Crystal  Space group  System  Theory  Remark  Result  measured
Ga4SeS3  Pm  -  PET-OMat-S (machine-learned potential)  without LO-TO splitting  maximum zone-center phonon frequency (no LO-TO splitting) 358 cm^-1  -
PbZrO3  Pm-3m  at 5 GPa  GGA-PBEsol  -  Voigt–Reuss–Hill shear modulus 88.47 GPa; VRH Young's modulus 229.9 GPa; c11 368.0 GPa; c12 102.8 GPa; c44 67.11 GPa  PbZrO3 (cubic perovskite, Pm-3m) at ambient pressure: C11 = 180.3 GPa (single crystal, paraelectric phase, softened close to the antiferroelectric transition temperature, Brillouin light scattering), C44 = 62.6 GPa (single crystal, paraelectric phase, close to the antiferroelectric transition temperature, Brillouin light scattering)
orthorhombic SiGe  No. 44  +1% isotropic strain within the (010) plane  r²SCAN  -  effective mass of electrons 0.26 m_e  -
CrSb2  Pnn2  -  LAK  -  DOS within ~0.4 eV of EF 0.215 states/eV per atom; maximum site-projected spin moment 3.008 μ_B  CrSb2 (marcasite/loellingite type, Pnnm): ordered moment = 1.94 μB (for Cr, 4 K, neutron diffraction)
α′-Ag₃In  -  +1.5% isotropic strain within the (110) plane  GGA-PBEsol  -  theoretical electronic band gap 0.00 eV  -
monoclinic ScAlO₃  No. 8  -0.75% isotropic strain within the (100) plane  PET-OMat-S+D3(BJ) (machine-learned potential)  -  cell volume per atom 11.1 Å3/atom  unstrained ScAlO3 (Pnma): volume = 9.30 Å³/atom (293 K, diffraction)
cinnabar-type HgTe  -  under biaxial strain of +1% in the (0001) plane, other dimensions fixed  HSE  -  theoretical electronic band gap 1.28 eV  unstrained HgTe (F-43m): band gap = 0 eV (a semimetal, at an unstated temperature)
tetragonal MgScSe₂I  No. 119  -  r²SCAN  -  cell volume per atom 29.7 Å3/atom  -
trigonal Co₂RuSi₆  No. 164  -  GGA-PBE  -  ρ_calc 5.269 g cm⁻³; nearest-neighbor distance averaged over all atoms 2.308 Å; cell parameter a 3.802 Å; lattice constant c 9.752 Å; mean distance d_avg of the 8 nearest atoms from the Ru site 2.468 Å  -
trigonal SnSi₅  No. 156  -  GGA-PBEsol  -  ΔHf 0.11 eV atom⁻¹  -
AlSn  Pm-3m  -  GGA-PBE  -  DOS within ~0.2 eV of EF 0.518 states/eV per atom  -
ScAlAs2  Pnma  -  MACE-MPA-0 (machine-learned potential)  -  ΔHf -0.70 eV atom⁻¹  -
Cd2SbI  R-3m  -  BLYP  -  DOS within ~0.2 eV of EF 0.317 states/eV per atom; avg. Fermi velocity vF 6.714 10⁵ m/s  -
MnNiP  P-62m  +1.6% biaxial strain in the (10-10) plane  LDA  -  DOS within ~0.2 eV of EF 0.623 states/eV per atom; spin polarization near the Fermi level -50.30 %; maximum site-projected spin moment 2.595 μ_B  -
hexagonal ReTe₂  No. 194  -  rev-vdW-DF2  -  cell volume per atom 26.1 Å3/atom  -
MnFe2  Fmmm  +1.6% biaxial strain in the (010) plane, other dimensions held  GGA-PBE  -  net magnetic moment μ 1.73 μ_B/atom  -